Compound, Space group, System, experiment, Method, Mean atomic volume [Å^3/atom]
monoclinic RuRhAl2, Pm, -, -, r²SCAN, 13
rhombohedral ZnTlGaO4, R3m, at 4.5 GPa, -, GGA-PBEsol, 12
orthorhombic ordered Ta0.5Nb0.5HfSi2, Pmmm, -, -, GGA-PBEsol, 16
cubic YAg3B, Pm-3m, -, -, LDA, 17
orthorhombic SiPN3, Amm2, -, -, LDA, 11
hexagonal TaN, P6_3/mmc, -, volume 9.89 Å³/atom (diffraction), r²SCAN, 11
wurtzite CdTe, P63mc, -, CdTe (F-43m): volume 34.01 Å³/atom (diffraction), GGA-PBEsol, 34
monoclinic Ta3WSi2, C2, -, -, LAK, 16